Relaxed structures from a DFT study of interstitial Co in HfZrO4 (Cmmm)

They can include metastable forms and reference structures, such as a clean host or a free molecule. Learned potentials proposed many of the starting structures, and made any amorphous part.

A periodic cell (CoHf24O96Zr24, charge -1), relaxed in r2SCAN:
145
Lattice="-13.71 0 0 -6.855 -6.8707 9.7154 -6.855 6.8707 9.7154" pbc="T T T"
O -8.934 -0.011 0.015
Hf -6.854 0 0.01
Zr -10.292 -0.027 1.621
Zr -3.423 0.005 1.607
O -15.79 0.021 3.228
O -11.626 0.003 3.244
O -8.935 -0.005 3.238
Hf -6.854 -0.002 3.244
O -4.773 0 3.225
Hf -13.71 0.075 3.211
Zr -6.847 -3.429 4.847
O -10.277 -2.144 4.837
O -13.714 -1.289 4.838
Zr -3.435 -0.006 4.844
O -6.833 1.325 4.849
Zr -13.715 -3.385 4.861
O -17.133 -2.116 4.858
O -6.857 -1.318 4.858
Zr -10.275 -0.047 4.86
O -13.682 1.356 4.856
O -17.122 2.117 4.856
O -10.263 2.068 4.919
Zr -6.805 3.438 4.867
O -8.211 -3.454 6.438
O -15.781 0.019 6.441
Hf -17.132 -3.481 6.487
Hf -10.279 -3.451 6.461
O -5.506 -3.47 6.455
O -15.047 -3.411 6.484
O -12.355 -3.416 6.47
Hf -13.71 0.018 6.46
O -11.636 -0.017 6.469
O -8.944 -0.019 6.484
Hf -6.86 0.05 6.486
O -4.774 0.032 6.458
Hf -17.113 3.448 6.479
O -12.35 3.446 6.477
Hf -10.267 3.427 6.497
O -8.182 3.431 6.475
O -5.486 3.425 6.504
O -15.034 3.453 6.454
O -17.138 -2.111 8.036
O -6.861 -1.322 8.027
O -6.903 -5.563 8.077
O -13.709 -5.54 8.112
O -17.071 -4.758 8.114
O -10.268 -4.76 8.097
Zr -13.681 -3.427 8.096
Zr -6.876 -3.444 8.067
O -10.279 -2.119 8.082
O -13.711 -1.313 8.082
Zr -17.113 0.011 8.063
Zr -10.31 -0.007 8.096
O -13.724 1.326 8.097
O -6.911 1.322 8.118
O -17.095 2.123 8.079
O -10.282 2.106 8.113
Zr -13.706 3.439 8.079
Zr -6.858 3.425 8.107
O -17.123 4.758 8.102
O -10.272 4.757 8.105
O -6.866 5.547 8.103
O -13.719 5.551 8.105
Co -18.867 -1.746 9.29
O -19.157 -3.614 9.641
O -18.541 0.129 9.645
Hf -6.857 -6.833 9.719
O -14.995 -3.416 9.714
O -12.334 -3.426 9.718
Hf -10.253 -3.426 9.715
O -8.178 -3.392 9.716
O -15.815 -0.047 9.714
Hf -13.736 -0.008 9.714
O -11.657 -0.007 9.718
O -8.995 -0.019 9.714
O -19.215 3.441 9.715
Hf -17.133 3.402 9.719
O -15.051 3.435 9.709
O -12.363 3.442 9.708
Hf -10.282 3.437 9.727
O -8.202 3.446 9.73
O -18.484 6.866 9.714
O -11.628 6.865 9.708
Hf -17.046 -3.407 9.787
Hf -6.947 -0.042 9.786
O -20.548 -5.5 11.317
O -13.693 -5.549 11.332
O -10.271 -4.756 11.323
Zr -20.466 -3.277 11.279
O -10.275 -2.108 11.342
O -13.716 -1.325 11.342
Zr -17.224 -0.15 11.29
O -13.722 1.321 11.323
O -20.567 1.353 11.346
O -17.152 2.063 11.316
O -10.298 2.114 11.331
Zr -13.713 3.431 11.323
Zr -20.554 3.462 11.336
O -17.137 4.729 11.34
O -10.28 4.762 11.34
O -13.711 5.545 11.338
O -20.564 5.577 11.34
O -17.129 -4.789 11.353
Zr -13.669 -3.432 11.354
Zr -10.32 -0.002 11.355
O -16.824 -2.185 11.507
O -20.876 -1.245 11.513
O -21.868 -3.45 12.937
O -19.165 -3.375 12.931
O -18.533 -0.057 12.931
O -15.833 0.02 12.938
Hf -17.136 3.362 12.929
O -15.056 3.415 12.943
O -12.363 3.436 12.94
Hf -17.074 -3.519 13.002
O -14.989 -3.535 12.996
O -12.32 -3.426 12.957
Hf -10.222 -3.445 12.951
Hf -13.765 0.011 12.953
O -11.669 -0.008 12.957
O -22.711 0.106 12.997
Hf -20.627 0.091 13.001
O -21.911 3.439 12.954
O -19.219 3.432 12.959
Hf -10.282 3.437 12.961
Zr -20.542 -3.398 14.536
Zr -17.162 -0.035 14.542
O -23.979 -2.108 14.565
O -17.114 -2.142 14.588
O -20.585 -1.29 14.586
O -13.721 -1.327 14.564
Zr -10.331 -0.001 14.584
O -13.723 1.318 14.572
O -20.582 1.371 14.636
O -17.165 2.081 14.572
O -10.302 2.112 14.568
O -22.663 0.002 16.19
Hf -20.579 0.01 16.212
O -18.496 -0.009 16.194
O -15.812 -0.017 16.169
Hf -13.733 -0.012 16.197
O -11.65 0.011 16.219
Zr -23.987 0.01 17.821
Zr -17.138 -0.001 17.796
O -15.796 0 19.426

A periodic cell (CoHf12O48Zr12, charge -1), relaxed in r2SCAN with forces of up to 0.17 eV/Å left:
73
Lattice="6.855 -6.8707 0 -6.855 -6.8707 0 0 0 -9.7154" pbc="T T T"
Hf 0.004 -13.733 -9.706
Hf 3.392 -10.297 -9.708
Hf 0.039 -6.892 -9.682
O 2.105 -6.889 -9.711
O 4.775 -6.873 -9.692
O -1.381 -3.416 -9.693
O 1.284 -3.408 -9.71
Hf 3.352 -3.419 -9.679
O -1.416 -10.431 -9.61
O -2.053 -6.795 -9.637
O 0.011 -12.405 -8.097
Zr -0.002 -10.251 -8.1
O 3.404 -8.984 -8.076
Zr -3.458 -6.906 -8.095
Zr 3.42 -6.869 -8.078
O 0.008 -5.524 -8.082
O -3.459 -4.761 -8.099
O 3.373 -4.774 -8.066
Zr -0.024 -3.423 -8.078
O -0.011 -1.309 -8.078
O -3.572 -9.003 -7.992
O 0.116 -8.159 -7.989
Hf -0.007 -13.696 -6.477
O -1.37 -10.286 -6.48
O 1.336 -10.328 -6.473
O -2.091 -6.875 -6.481
O 4.768 -6.86 -6.462
O -4.789 -6.84 -6.47
Hf -0.009 -6.818 -6.455
O 2.084 -6.848 -6.451
Hf -3.448 -3.463 -6.475
O -1.372 -3.427 -6.461
O 1.31 -3.443 -6.452
Hf 3.407 -3.467 -6.449
O 0 -12.406 -4.856
Zr -0.002 -10.274 -4.858
O 3.4 -8.988 -4.857
Zr -3.45 -6.884 -4.853
O -3.453 -4.756 -4.853
O -0.006 -1.301 -4.858
O -3.45 -8.994 -4.836
O -0.007 -8.16 -4.84
Zr 3.413 -6.89 -4.844
O 0.011 -5.502 -4.849
O 3.375 -4.785 -4.842
Zr -0.013 -3.392 -4.842
O -1.376 -10.397 -3.32
O -2.084 -6.781 -3.299
Hf 0.007 -13.718 -3.232
O 1.326 -10.296 -3.244
Hf 3.386 -10.311 -3.232
O -4.785 -6.858 -3.245
O 2.08 -6.851 -3.218
O 4.772 -6.867 -3.236
Hf -0.006 -6.799 -3.24
Hf 3.411 -3.483 -3.236
O -1.376 -3.425 -3.237
O 1.316 -3.437 -3.216
O -3.492 -8.981 -1.68
O 0.021 -8.169 -1.7
O -0.025 -12.433 -1.609
Zr -0.081 -10.309 -1.619
O 3.419 -8.972 -1.618
Zr 3.449 -6.866 -1.607
Zr -3.396 -6.848 -1.626
O -0.017 -5.534 -1.585
O 3.407 -4.761 -1.594
O -3.436 -4.731 -1.608
Zr -0.054 -3.424 -1.608
O -0.021 -1.318 -1.618
Co -1.727 -8.635 -0.745
O 1.321 -10.276 -0.006
O -4.776 -6.886 -0.006

A periodic cell (CoHf12O48Zr12, charge +4, net moment 1 μB), relaxed in HSE06:
73
Lattice="6.855 -6.8707 0 -6.855 -6.8707 0 0 0 -9.7154" pbc="T T T"
Hf -6.795 -6.898 -9.677
O -2.091 -6.845 -9.707
Hf -0.078 -6.737 -9.678
Hf -3.346 -3.548 -9.677
O -1.332 -3.438 -9.707
Hf 3.374 -3.386 -9.677
O -1.357 -10.315 -9.636
O 4.79 -6.84 -9.637
O 0.096 -12.329 -8.146
Zr 0.016 -10.211 -8.07
O 3.432 -9.013 -8.112
O 0.001 -8.139 -8.111
Zr -3.436 -6.922 -8.075
Zr 3.429 -6.942 -8.062
O 0.089 -5.495 -8.106
O -3.51 -4.788 -8.105
O 3.339 -4.823 -8.146
Zr 0.013 -3.36 -8.076
O -3.413 -9.008 -8.049
O -0.01 -1.274 -8.049
Hf 0.03 -13.612 -6.48
O -1.292 -10.306 -6.482
O 1.337 -10.233 -6.478
O -4.761 -6.872 -6.478
O 2.098 -6.92 -6.479
O -2.088 -6.824 -6.479
Hf -0.001 -6.831 -6.479
O 4.726 -6.847 -6.476
Hf -3.42 -3.45 -6.479
O -1.333 -3.458 -6.479
Hf 3.404 -3.541 -6.478
O 1.34 -3.409 -6.479
Zr 0.005 -10.21 -4.896
O -3.411 -9.008 -4.908
Zr -3.434 -6.921 -4.882
Zr 3.419 -6.942 -4.888
O 0.089 -5.493 -4.853
O -3.51 -4.786 -4.852
Zr 0.015 -3.359 -4.882
O -0.008 -1.273 -4.908
O 0.095 -12.33 -4.812
O 3.433 -9.014 -4.846
O 0.002 -8.14 -4.846
O 3.338 -4.823 -4.811
O -1.356 -10.313 -3.32
Hf -6.794 -6.896 -3.28
O -2.089 -6.844 -3.251
O 4.791 -6.838 -3.322
Hf -0.075 -6.734 -3.281
Hf -3.343 -3.544 -3.279
O -1.329 -3.436 -3.25
Hf 3.374 -3.384 -3.28
O -4.744 -6.921 -3.232
O 1.323 -3.362 -3.231
O 1.382 -9.949 -2.933
O 2.057 -7.197 -2.943
O -0.051 -12.43 -1.621
Zr -0.314 -10.46 -1.619
O -3.351 -8.981 -1.621
O 3.481 -8.95 -1.62
Co 1.717 -8.576 -1.621
O -0.047 -8.202 -1.622
Zr -3.428 -6.896 -1.622
Zr 3.748 -6.692 -1.623
O 0.003 -5.501 -1.621
O -3.424 -4.781 -1.621
O 3.485 -4.722 -1.621
Zr 0.008 -3.386 -1.62
O -0.07 -1.3 -1.621
O 1.377 -9.956 -0.299
O 2.052 -7.203 -0.309
O -4.744 -6.92 -0.011
O 1.323 -3.361 -0.01

A periodic cell (CoHf12O48Zr12, charge +3), relaxed in HSE06:
73
Lattice="6.855 -6.8707 0 -6.855 -6.8707 0 0 0 -9.7154" pbc="T T T"
Hf -6.801 -6.889 -9.684
O -2.095 -6.841 -9.699
Hf -0.061 -6.775 -9.692
Hf -3.36 -3.507 -9.692
O -1.326 -3.442 -9.699
Hf 3.381 -3.393 -9.683
O -1.356 -10.321 -9.634
O 4.791 -6.832 -9.634
O 0.092 -12.34 -8.139
Zr 0.038 -10.222 -8.081
O -3.418 -8.998 -8.058
O 3.438 -9.004 -8.101
O -0.004 -8.149 -8.101
Zr -3.446 -6.904 -8.077
Zr 3.4 -6.931 -8.079
O 0.083 -5.506 -8.112
O -3.505 -4.777 -8.112
O 3.344 -4.812 -8.138
Zr 0.026 -3.378 -8.078
O -0.003 -1.283 -8.058
Hf 0.004 -13.63 -6.479
O -1.284 -10.306 -6.479
O 1.35 -10.242 -6.478
O -4.772 -6.867 -6.479
O 2.085 -6.91 -6.479
O -2.097 -6.816 -6.479
Hf -0.013 -6.829 -6.479
O 4.717 -6.846 -6.478
Hf -3.408 -3.454 -6.479
O -1.324 -3.465 -6.479
Hf 3.431 -3.521 -6.478
O 1.351 -3.414 -6.479
Zr 0.035 -10.221 -4.878
O -3.417 -8.998 -4.899
O 3.438 -9.004 -4.857
O -0.004 -8.149 -4.856
Zr -3.446 -6.904 -4.881
Zr 3.397 -6.93 -4.875
Zr 0.025 -3.378 -4.88
O -0.003 -1.283 -4.899
O 0.091 -12.34 -4.819
O 0.084 -5.505 -4.846
O -3.504 -4.777 -4.846
O 3.342 -4.812 -4.819
O -1.356 -10.32 -3.323
Hf -6.802 -6.888 -3.274
O -2.095 -6.84 -3.26
Hf -0.061 -6.775 -3.266
O 4.79 -6.831 -3.322
Hf -3.36 -3.507 -3.266
O -1.326 -3.441 -3.26
Hf 3.381 -3.393 -3.274
O -4.747 -6.911 -3.226
O 1.326 -3.37 -3.225
O 1.365 -9.975 -2.98
O 2.069 -7.179 -2.98
O -0.056 -12.418 -1.621
Zr -0.292 -10.423 -1.621
O -3.351 -8.98 -1.621
O 3.533 -8.961 -1.621
Co 1.716 -8.576 -1.621
O -0.1 -8.192 -1.621
Zr -3.411 -6.885 -1.621
Zr 3.726 -6.729 -1.62
O 0.004 -5.507 -1.621
O -3.425 -4.775 -1.621
O 3.489 -4.734 -1.621
Zr -0.01 -3.397 -1.621
O -0.07 -1.302 -1.621
O 1.365 -9.974 -0.261
O 2.069 -7.178 -0.262
O -4.747 -6.911 -0.017
O 1.326 -3.37 -0.017

A periodic cell (CoHf12O48Zr12, charge +2, net moment 3 μB), relaxed in HSE06 with forces of up to 0.25 eV/Å left:
73
Lattice="6.855 -6.8707 0 -6.855 -6.8707 0 0 0 -9.7154" pbc="T T T"
Hf -3.469 -10.261 -9.686
Hf -6.806 -6.89 -9.686
O -2.098 -6.822 -9.692
Hf -0.047 -6.769 -9.69
Hf -3.373 -3.513 -9.691
O -1.323 -3.46 -9.692
O -1.363 -10.325 -9.644
O 4.796 -6.829 -9.644
O 0.069 -12.369 -8.123
Zr 0.052 -10.255 -8.095
O -3.425 -8.979 -8.071
O 3.433 -8.99 -8.119
O 0.001 -8.163 -8.119
Zr -3.451 -6.886 -8.08
Zr 3.383 -6.897 -8.093
O 0.051 -5.516 -8.089
O -3.47 -4.766 -8.089
O 3.364 -4.784 -8.123
Zr 0.03 -3.396 -8.08
O 0.004 -1.302 -8.071
Hf -0.022 -13.661 -6.479
O -1.293 -10.305 -6.479
O 1.357 -10.249 -6.479
O -4.776 -6.865 -6.479
Hf -0.017 -6.87 -6.479
O 2.077 -6.904 -6.478
O -2.101 -6.846 -6.479
O 4.727 -6.847 -6.479
Hf 3.456 -3.491 -6.479
Hf -3.404 -3.412 -6.479
O -1.32 -3.436 -6.479
O 1.355 -3.417 -6.479
Zr 0.051 -10.255 -4.865
O -3.425 -8.98 -4.887
Zr -3.45 -6.886 -4.878
Zr 3.382 -6.897 -4.863
O 0.049 -5.516 -4.869
O -3.471 -4.766 -4.869
Zr 0.03 -3.396 -4.878
O 0.004 -1.302 -4.887
O 0.07 -12.369 -4.834
O 3.434 -8.99 -4.839
O 0.001 -8.162 -4.839
O 3.365 -4.784 -4.835
Hf -3.469 -10.262 -3.271
O -1.362 -10.324 -3.313
Hf -6.806 -6.891 -3.271
O -2.098 -6.822 -3.266
Hf -0.047 -6.768 -3.267
O 4.797 -6.828 -3.313
Hf -3.374 -3.513 -3.267
O -1.323 -3.459 -3.266
O -4.747 -6.891 -3.224
O 1.326 -3.392 -3.224
O 1.333 -10.149 -3.094
O 2.1 -7.002 -3.096
O -0.072 -12.433 -1.621
Zr -0.256 -10.425 -1.62
O -3.374 -8.968 -1.621
O 3.595 -8.963 -1.621
Co 1.717 -8.576 -1.621
O -0.161 -8.189 -1.621
Zr -3.397 -6.88 -1.621
Zr 3.69 -6.727 -1.622
O 0 -5.508 -1.621
O -3.421 -4.774 -1.621
O 3.506 -4.719 -1.621
Zr -0.024 -3.402 -1.621
O -0.047 -1.313 -1.621
O 1.334 -10.15 -0.146
O 2.101 -7.003 -0.148
O -4.747 -6.89 -0.019
O 1.327 -3.391 -0.019

A periodic cell (CoHf12O48Zr12, charge +1, net moment 2 μB), relaxed in HSE06 with forces of up to 0.11 eV/Å left:
73
Lattice="6.855 -6.8707 0 -6.855 -6.8707 0 0 0 -9.7154" pbc="T T T"
Hf -3.467 -10.263 -9.697
O -1.366 -10.333 -9.655
Hf -6.808 -6.89 -9.697
O -2.097 -6.814 -9.69
Hf -0.019 -6.832 -9.706
O 4.801 -6.821 -9.654
Hf -3.401 -3.451 -9.706
O -1.324 -3.467 -9.69
O 0.063 -12.387 -8.113
Zr 0.032 -10.279 -8.096
O -3.428 -8.966 -8.081
O 3.437 -8.971 -8.104
O -0.003 -8.182 -8.103
Zr -3.442 -6.861 -8.087
Zr 3.402 -6.873 -8.096
O 0.04 -5.531 -8.099
O -3.462 -4.751 -8.099
O 3.371 -4.766 -8.113
Zr 0.021 -3.421 -8.087
O 0.008 -1.316 -8.082
Hf -0.009 -13.699 -6.479
O -1.31 -10.311 -6.478
O 1.347 -10.268 -6.479
O -4.768 -6.857 -6.479
Hf -0.012 -6.862 -6.479
O 2.087 -6.885 -6.48
O -2.096 -6.838 -6.479
O 4.745 -6.842 -6.479
Hf 3.443 -3.454 -6.479
Hf -3.41 -3.419 -6.479
O -1.326 -3.443 -6.479
O 1.347 -3.425 -6.479
Zr 0.033 -10.279 -4.861
O -3.428 -8.967 -4.876
O 3.435 -8.971 -4.854
O -0.001 -8.181 -4.854
Zr -3.442 -6.863 -4.871
Zr 3.4 -6.874 -4.862
O 0.04 -5.53 -4.86
O -3.463 -4.751 -4.86
Zr 0.02 -3.42 -4.871
O 0.008 -1.315 -4.876
O 0.064 -12.387 -4.846
O 3.371 -4.766 -4.846
Hf -3.466 -10.265 -3.261
O -1.366 -10.335 -3.303
Hf -6.808 -6.889 -3.261
O -2.096 -6.813 -3.268
Hf -0.018 -6.829 -3.254
O 4.801 -6.819 -3.304
Hf -3.402 -3.453 -3.253
O -1.324 -3.467 -3.267
O -4.744 -6.878 -3.223
O 1.323 -3.404 -3.224
O 1.325 -10.18 -3.147
O 2.11 -6.968 -3.149
O -0.046 -12.428 -1.621
Zr -0.208 -10.385 -1.622
O -3.387 -8.96 -1.622
O 3.674 -8.961 -1.623
Co 1.715 -8.565 -1.607
O -0.247 -8.191 -1.623
Zr -3.38 -6.858 -1.621
Zr 3.646 -6.769 -1.622
O 0.021 -5.531 -1.621
O -3.441 -4.752 -1.621
O 3.48 -4.726 -1.62
Zr -0.039 -3.424 -1.622
O -0.033 -1.322 -1.622
O 1.325 -10.18 -0.092
O 2.109 -6.973 -0.092
O -4.744 -6.879 -0.019
O 1.323 -3.403 -0.018

A periodic cell (CoHf12O48Zr12, net moment 1 μB), relaxed in HSE06 with forces of up to 0.15 eV/Å left:
73
Lattice="6.855 -6.8707 0 -6.855 -6.8707 0 0 0 -9.7154" pbc="T T T"
Hf -3.376 -10.326 -9.708
O -4.767 -6.876 -9.708
O -2.119 -6.815 -9.667
Hf -0.014 -6.797 -9.658
O 1.367 -3.436 -9.692
O 0.011 -12.398 -8.091
Zr 0.017 -10.271 -8.127
O -3.41 -8.98 -8.102
O 3.436 -8.975 -8.095
O 0.023 -8.171 -8.069
Zr -3.429 -6.869 -8.084
Zr 3.4 -6.877 -8.093
O -3.42 -4.753 -8.098
O 3.442 -4.778 -8.094
Zr 0.001 -3.388 -8.091
O 0.006 -1.311 -8.11
O -0.012 -5.484 -8.04
Hf -3.405 -10.309 -6.491
O -1.326 -10.313 -6.507
O 1.353 -10.339 -6.494
O -4.767 -6.877 -6.466
O -2.095 -6.893 -6.466
O 2.111 -6.852 -6.46
O 4.762 -6.893 -6.492
Hf -3.42 -3.441 -6.488
O -1.322 -3.397 -6.46
O 1.356 -3.429 -6.476
Hf 0.001 -0.011 -6.485
Hf -0.003 -6.822 -6.448
O -0.043 -12.44 -4.879
Zr -0.01 -10.353 -4.889
O -3.413 -8.995 -4.857
O 0.05 -8.223 -4.932
Zr -3.446 -6.915 -4.86
Zr 3.486 -6.849 -4.87
O -3.351 -4.805 -4.903
O 3.463 -4.768 -4.864
Zr 0.049 -3.442 -4.858
O 3.412 -8.997 -4.809
O -0.017 -5.539 -4.816
O 0.015 -1.332 -4.847
Co 1.616 -8.704 -3.667
O 1.418 -10.597 -3.264
O -1.321 -10.307 -3.251
Hf 0.013 -13.718 -3.224
Hf -3.398 -10.328 -3.235
O -4.753 -6.858 -3.223
O -2.124 -6.899 -3.235
Hf -0.069 -6.904 -3.153
O 4.765 -6.881 -3.231
O 2.087 -6.812 -3.25
Hf -3.285 -3.623 -3.23
O -1.271 -3.455 -3.221
O 1.375 -3.422 -3.236
Zr 0.059 -10.191 -1.677
O 3.373 -9.012 -1.699
O -0.017 -12.39 -1.621
O -3.411 -8.997 -1.612
Zr -3.426 -6.918 -1.582
Zr 3.463 -6.877 -1.6
O 0.02 -5.511 -1.592
O -3.347 -4.807 -1.572
O 3.433 -4.785 -1.622
Zr 0.073 -3.414 -1.595
O 0.018 -1.313 -1.615
O -0.241 -8.14 -1.417
Hf 0.003 -13.679 -0.013
O -1.31 -10.326 -0.011
O 1.365 -10.276 -0.024
O 2.094 -6.88 -0.011
O 4.754 -6.894 0
Hf -3.411 -3.423 -0.002
O -1.316 -3.399 -0.008

A periodic cell (CoHf12O48Zr12, charge -1), relaxed in HSE06 with forces of up to 0.15 eV/Å left:
73
Lattice="6.855 -6.8707 0 -6.855 -6.8707 0 0 0 -9.7154" pbc="T T T"
Hf -3.397 -10.305 -9.707
O -1.327 -10.31 -9.652
O 1.354 -10.337 -9.683
O 4.757 -6.876 -9.676
Hf 6.848 -6.871 -9.709
O 0.01 -5.482 -8.156
O -3.421 -4.792 -8.153
O 0.023 -12.389 -8.097
O -3.411 -8.993 -8.079
O 3.46 -8.992 -8.121
O 0.002 -8.156 -8.116
Zr -3.455 -6.9 -8.115
Zr 3.398 -6.899 -8.076
O 3.422 -4.786 -8.1
Zr 0.047 -3.38 -8.112
O -0.007 -1.304 -8.072
Zr 0.025 -10.258 -8.044
Hf -3.352 -10.369 -6.462
O -1.292 -10.333 -6.452
O -4.783 -6.873 -6.489
O 2.067 -6.912 -6.45
O -2.144 -6.772 -6.531
Hf -0.045 -6.769 -6.53
O 4.736 -6.828 -6.471
Hf -3.363 -3.488 -6.532
O -1.269 -3.508 -6.514
O 1.381 -3.433 -6.489
Hf -0.027 -13.654 -6.449
O 1.398 -10.245 -6.442
O -0.317 -8.131 -5.079
O 3.704 -9.018 -5.008
O -3.417 -8.995 -4.877
Zr -3.45 -6.896 -4.888
O 0.038 -5.529 -4.851
O -3.416 -4.792 -4.895
Zr 0.057 -3.421 -4.876
O 0.005 -1.31 -4.871
O 0.01 -12.381 -4.835
Zr 0.132 -10.136 -4.763
Zr 3.405 -6.965 -4.845
O 3.428 -4.808 -4.834
Hf -0.069 -6.997 -3.326
O -2.132 -6.916 -3.258
Hf -3.345 -3.448 -3.32
O -1.277 -3.407 -3.257
Hf -0.005 -13.714 -3.243
Hf -3.389 -10.314 -3.247
O -1.311 -10.28 -3.236
O -4.77 -6.874 -3.247
O 2.071 -6.884 -3.184
O 4.744 -6.904 -3.237
O 1.375 -3.421 -3.246
O 1.395 -10.605 -3.133
Co 1.653 -8.771 -2.807
O -0.02 -5.552 -1.684
O -0.072 -12.437 -1.594
Zr -0.01 -10.316 -1.579
O -3.4 -8.983 -1.616
O 3.421 -8.964 -1.609
Zr -3.431 -6.869 -1.635
Zr 3.472 -6.853 -1.58
O -3.341 -4.775 -1.643
O 3.47 -4.764 -1.618
Zr 0.024 -3.454 -1.639
O 0 -1.331 -1.618
O -0.034 -8.206 -1.533
O -4.775 -6.875 -0.029
O -2.107 -6.873 -0.006
O 2.098 -6.85 -0.003
Hf -0.012 -6.807 -0.035
Hf -3.414 -3.473 -0.033
O -1.309 -3.416 -0.015
O 1.367 -3.428 -0.024

A periodic cell (CoHf12O48Zr12, charge +3, net moment 2 μB), relaxed in HSE06:
73
Lattice="6.855 -6.8707 0 -6.855 -6.8707 0 0 0 -9.7154" pbc="T T T"
Hf -6.813 -6.911 -9.681
O -2.099 -6.851 -9.703
Hf -0.062 -6.747 -9.672
Hf -3.387 -3.552 -9.672
O -1.35 -3.448 -9.703
Hf 3.365 -3.387 -9.681
O -1.376 -10.319 -9.647
O 4.783 -6.851 -9.647
O 0.066 -12.361 -8.137
Zr 0.022 -10.245 -8.091
O -3.434 -9.001 -8.058
O 3.411 -9.01 -8.118
O -0.005 -8.159 -8.118
Zr -3.455 -6.916 -8.076
Zr 3.386 -6.925 -8.09
O 0.051 -5.51 -8.09
O -3.5 -4.789 -8.089
O 3.342 -4.808 -8.137
Zr 0.006 -3.382 -8.076
O -0.015 -1.297 -8.058
Hf -0.016 -13.64 -6.479
O -1.304 -10.316 -6.479
O 1.33 -10.252 -6.478
Hf 3.426 -10.299 -6.479
O -4.781 -6.876 -6.478
Hf -0.019 -6.87 -6.479
O 2.077 -6.917 -6.479
O 4.711 -6.853 -6.479
O -2.104 -6.849 -6.479
Hf 3.423 -3.529 -6.479
O -1.344 -3.449 -6.479
O 1.333 -3.422 -6.479
Zr 0.02 -10.244 -4.867
O -3.433 -9.001 -4.9
Zr -3.454 -6.916 -4.882
Zr 3.385 -6.924 -4.867
O 0.051 -5.509 -4.869
O -3.499 -4.788 -4.868
Zr 0.006 -3.382 -4.882
O -0.014 -1.297 -4.9
O 0.065 -12.36 -4.82
O 3.412 -9.01 -4.84
O -0.005 -8.159 -4.839
O 3.341 -4.808 -4.82
O -1.376 -10.318 -3.31
Hf -6.813 -6.911 -3.277
O -2.098 -6.851 -3.255
O 4.783 -6.85 -3.311
Hf -0.061 -6.746 -3.286
Hf -3.386 -3.551 -3.286
O -1.349 -3.447 -3.255
Hf 3.365 -3.387 -3.277
O -4.756 -6.909 -3.229
O 1.308 -3.389 -3.229
O 1.334 -10.092 -3.034
O 2.074 -7.074 -3.037
O -0.082 -12.454 -1.621
Zr -0.294 -10.478 -1.621
O -3.384 -8.976 -1.621
O 3.46 -8.957 -1.621
Co 1.703 -8.584 -1.621
O -0.053 -8.212 -1.621
Zr -3.421 -6.893 -1.621
Zr 3.701 -6.691 -1.621
O -0.019 -5.516 -1.621
O -3.43 -4.782 -1.621
O 3.488 -4.715 -1.621
Zr -0.028 -3.405 -1.621
O -0.064 -1.322 -1.621
O 1.333 -10.095 -0.204
O 2.073 -7.077 -0.207
O -4.756 -6.909 -0.014
O 1.308 -3.389 -0.014

A periodic cell (CoHf12O48Zr12, charge +2, net moment 1 μB), relaxed in HSE06:
73
Lattice="6.855 -6.8707 0 -6.855 -6.8707 0 0 0 -9.7154" pbc="T T T"
Hf -3.469 -10.26 -9.689
O -1.361 -10.323 -9.651
Hf -6.807 -6.892 -9.689
O -2.093 -6.835 -9.699
Hf -0.037 -6.787 -9.692
O 4.796 -6.829 -9.652
Hf -3.384 -3.498 -9.689
O -1.328 -3.448 -9.698
O 0.071 -12.367 -8.125
Zr 0.042 -10.254 -8.094
O -3.423 -8.982 -8.069
O 3.437 -8.99 -8.106
O -0.003 -8.164 -8.108
Zr -3.444 -6.887 -8.082
Zr 3.395 -6.9 -8.094
O 0.054 -5.514 -8.099
O -3.472 -4.768 -8.095
O 3.362 -4.787 -8.126
Zr 0.023 -3.395 -8.082
O 0.002 -1.299 -8.069
Hf -0.01 -13.661 -6.479
O -1.296 -10.308 -6.478
O 1.349 -10.256 -6.478
O -4.769 -6.863 -6.479
Hf -0.01 -6.856 -6.481
O 2.085 -6.896 -6.48
O -2.096 -6.835 -6.479
O 4.73 -6.844 -6.48
Hf 3.444 -3.491 -6.479
Hf -3.41 -3.425 -6.477
O -1.325 -3.446 -6.479
O 1.349 -3.418 -6.479
Zr 0.039 -10.252 -4.864
O -3.423 -8.982 -4.889
O -0.003 -8.162 -4.851
Zr -3.443 -6.887 -4.876
Zr 3.392 -6.898 -4.864
O 0.051 -5.513 -4.862
O -3.475 -4.767 -4.859
Zr 0.023 -3.395 -4.876
O 0.002 -1.299 -4.889
O 0.072 -12.366 -4.832
O 3.437 -8.989 -4.849
O 3.363 -4.786 -4.833
Hf -3.469 -10.26 -3.268
O -1.361 -10.324 -3.306
Hf -6.807 -6.893 -3.268
O -2.093 -6.833 -3.259
Hf -0.037 -6.784 -3.269
O 4.796 -6.829 -3.307
Hf -3.384 -3.495 -3.265
O -1.328 -3.447 -3.259
O -4.746 -6.893 -3.227
O 1.325 -3.39 -3.228
O 1.339 -10.112 -3.084
O 2.095 -7.027 -3.093
O -0.052 -12.432 -1.621
Zr -0.243 -10.427 -1.62
O -3.378 -8.967 -1.621
O 3.556 -8.959 -1.619
Co 1.717 -8.576 -1.62
O -0.122 -8.193 -1.623
Zr -3.399 -6.873 -1.621
Zr 3.677 -6.726 -1.622
O 0.005 -5.513 -1.621
O -3.426 -4.768 -1.621
O 3.485 -4.72 -1.621
Zr -0.021 -3.408 -1.621
O -0.043 -1.314 -1.621
O 2.096 -7.04 -0.158
O 1.339 -10.126 -0.15
O -4.746 -6.892 -0.015
O 1.325 -3.389 -0.015
